At the DFT-PBEsol level, ordered Mg₀.₅Cd₀.₅GeP₁.₅As₀.₅ in P1 (+1.5% uniaxial strain parallel to [010]) (remark: without LO-TO splitting) shows a highest Γ-point phonon frequency of 372 cm⁻¹. According to DFT-r2SCAN, C1 N4 Nb4 Ti1 in P-6m2 has a room-temperature resistivity of 34.8 μΩ cm. At the HSEsol level, Hf3 N1 in P6₃22 shows a bulk modulus K of 172 GPa. According to BEEF-vdW, LaZr2CoIr in Cmcm has a D(E) averaged from about 0.2 eV below to about 0.2 eV above EF of 0.795 states/eV per atom. In experiments on Ta2Se (P4/nmm), the volume is 18.67 Å³/atom (diffraction). According to r2SCAN+D3(BJ), Ta2Se in P4/nmm has an atomic volume of 18.7 Å³/atom. At the DFT-r2SCAN level, Ag1 Al6 Cu1 Ni4 in C2/m (in the Ti₄CuAgAl₆ lattice) shows an average nearest-neighbor distance of 2.691 Å and an average distance from the Ni site to its 12 nearest neighbors of 2.791 Å. At the PBEsol+D3 level, Be1 Se2 Zn1 in P-4m2 (+2% uniaxial strain parallel to [001]) shows a calculated bandgap energy of 2.19 eV. In experiments on unstrained Mn3N2 (I4/mmm), the ordered moment is 3.4 μB (for Mn, 11 K, neutron powder diffraction). According to DFT-r2SCAN, η-trimanganese dinitride (+1.5% (001) biaxial strain) has a D(E) averaged from about 0.4 eV below to about 0.4 eV above EF of 0.283 states/eV per atom, a maximum zone-centre vibrational frequency of the computational cell of 653.2 cm⁻¹, a largest local spin magnetic moment μ_spin of 3.604 μB and a strain energy per atom of 4.388 meV atom⁻¹. According to MACE-MPA-0 (machine-learned potential), MnFeAl2 in P4/mmm has an atomic volume of 12.4 Å³/atom. At the TASK level, Cs3RbPd2Te4 in C2 shows a calculated smallest direct gap of 1.522 eV. At the SevenNet-l3i5 (machine-learned potential) level, Cr3WSi8 in C222 shows a Hill-averaged shear modulus GH of 74.90 GPa, an isotropic Young's modulus in the Voigt–Reuss–Hill (VRH) scheme of 195.4 GPa, a maximum zone-centre vibrational frequency of the computational cell of 426.5 cm⁻¹, a Voigt-Reuss-Hill Poisson ratio ν_VRH of 0.304, an aggregate compressional wave velocity VP of 6.521 km s⁻¹ and a transverse sound velocity vt of the polycrystalline aggregate of 3.458 km s⁻¹. At the DFT-PBEsol level, YNiSi in P63/mmc shows a D(E) averaged from about 0.2 eV below to about 0.2 eV above EF of 0.952 states/eV per atom, a Hill-averaged shear modulus GH of 41.47 GPa, an isotropic Young's modulus in the Voigt–Reuss–Hill (VRH) scheme of 110.7 GPa, a C11 of 193.1 GPa, a C12 of 107.3 GPa and a C13 of 92.18 GPa. Experiment gives Gd3GaO6 (Cmc21) a volume of 13.90 Å³/atom (293 K, diffraction). According to DFT-HSE06, Gd3GaO6 in R3 has an atomic volume of 13.6 Å³/atom. According to SevenNet-0 (machine-learned potential), Ni2 Sc1 Si2 in I4/mmm has an atomic volume of 13.9 Å³/atom. At the DFT-r2SCAN level, Mg2Sc6C in Fm-3m shows an atomic volume of 22.0 Å³/atom. Measurements on SrCu2O2 (I41/amd) find a band gap of 3.2 eV (p-type). According to DFT-HSE06, SrCu2O2 in I41/amd (+2% uniaxial strain along [001]) has a calculated smallest direct gap of 3.138 eV.